Calculated properties

Task: estimate the r2SCAN result for Nb2Al3 in I4/mmm (remark: the magnetic order is undecided).
Answer: site magnetic moment (max.) 0.10 μ_B, spontaneous magnetization 0.05 T, Fermi-level spin polarization magnitude 5 % and magnetic energy difference ΔE = E_other − EFM (lowest-energy other order) 1 meV per magnetic atom

Task: estimate the r2SCAN result for Ag2P2O7 in C2/m.
Answer: site magnetic moment (max.) 0.44 μ_B, spontaneous magnetization 0.00 T and magnetic energy difference ΔE = E_other − EFM (lowest-energy other order) -54 meV per magnetic atom

Task: estimate the r2SCAN result for CeNiCu in C2/m (remark: the magnetic order is undecided).
Answer: site magnetic moment (max.) 0.61 μ_B, spontaneous magnetization 0.00 T, Fermi-level spin polarization magnitude 0.00 % and magnetic energy difference ΔE = E_other − EFM (lowest-energy other order) -1 meV per magnetic atom

Q: What does HSEsol give for Ca8Y7Bi8SnSe32 in C2/m (remark: the magnetic order is undecided)?
A: The site magnetic moment (max.) is 0.18 μ_B and the spontaneous magnetization is 0.01 T.

Q: What does r2SCAN give for Ca7InNb8F48 in P-1 (remark: the magnetic order is undecided)?
A: The site magnetic moment (max.) is 0.46 μ_B, the spontaneous magnetization is 0.07 T, the Fermi-level spin polarization magnitude is 100 % and the magnetic energy difference ΔE = E_other − EFM (lowest-energy other order) is 1 meV per magnetic atom.

Q: What does r2SCAN give for Mg2CoGa3 in P63/mmc (remark: the magnetic order is undecided)?
A: The site magnetic moment (max.) is 0.49 μ_B, the spontaneous magnetization is 0.05 T, the Fermi-level spin polarization magnitude is 36 % and the magnetic energy difference ΔE = E_other − EFM (lowest-energy other order) is 3.9 meV per magnetic atom.

Task: estimate the r2SCAN+U result for CaNiSi2O6 clinopyroxene.
Answer: site magnetic moment (max.) 1.73 μ_B, spontaneous magnetization 0.00 T and magnetic energy difference ΔE = E_other − EFM (lowest-energy other order) -2 meV per magnetic atom

Task: estimate the r2SCAN+U result for Ca3MnV4(PO4)8 in C2/m (remark: the magnetic order is undecided).
Answer: site magnetic moment (max.) 4.31 μ_B, spontaneous magnetization 0.00 T and magnetic energy difference ΔE = E_other − EFM (lowest-energy other order) -1 meV per magnetic atom

Q: What does r2SCAN give for Gd4SiTe3 in I4/mmm?
A: The site magnetic moment (max.) is 7.09 μ_B, the spontaneous magnetization is 0.00 T, the Fermi-level spin polarization magnitude is 0.00 % and the magnetic energy difference ΔE = E_other − EFM (lowest-energy other order) is -21 meV per magnetic atom.

Task: estimate the r2SCAN result for Gd3WO6(BO3) in P63 (remark: the magnetic order is undecided).
Answer: site magnetic moment (max.) 6.86 μ_B, spontaneous magnetization 0.48 T and magnetic energy difference ΔE = E_other − EFM (lowest-energy other order) 0.0 meV per magnetic atom
In experiments on it, the ordered moment is 7 μB (for Gd, 0.4 K, SQUID magnetometry).

Task: estimate the r2SCAN+U result for MnGeO4 in I41md.
Answer: site magnetic moment (max.) 2.58 μ_B, spontaneous magnetization 0.00 T and magnetic energy difference ΔE = E_other − EFM (lowest-energy other order) -14 meV per magnetic atom

Q: What does SCAN give for Ba2LaRuO6 in C2/m?
A: The site magnetic moment (max.) is 1.57 μ_B, the spontaneous magnetization is 0.00 T and the magnetic energy difference ΔE = E_other − EFM (lowest-energy other order) is -39 meV per magnetic atom.
Experiment gives it an ordered moment of 1.96 μB (for Ru, give or take 0.1, by neutron diffraction).

Q: What does r2SCAN give for CdVO3 in Pnma (remark: the magnetic order is undecided)?
A: The site magnetic moment (max.) is 0.71 μ_B, the spontaneous magnetization is 0.17 T and the magnetic energy difference ΔE = E_other − EFM (lowest-energy other order) is 1 meV per magnetic atom.
Measurements on CdVO3 (Pnma) find a net moment of 0.2 μB/atom (roughly, at 2 K, by SQUID magnetometry, on a polycrystal).

Q: What does r2SCAN give for ThCr2Si2C in P4/mmm (remark: the magnetic order is undecided)?
A: The site magnetic moment (max.) is 1.40 μ_B, the spontaneous magnetization is 0.00 T, the Fermi-level spin polarization magnitude is 0.00 % and the magnetic energy difference ΔE = E_other − EFM (lowest-energy other order) is -1 meV per magnetic atom.

Q: What does r2SCAN give for Ni9O10 in P-1?
A: The site magnetic moment (max.) is 1.58 μ_B, the spontaneous magnetization is 0.00 T and the magnetic energy difference ΔE = E_other − EFM (lowest-energy other order) is -120 meV per magnetic atom.

Task: estimate the HSEsol result for double perovskite Sr2NiUO6 (remark: the magnetic order is undecided).
Answer: site magnetic moment (max.) 1.69 μ_B and spontaneous magnetization 0.00 T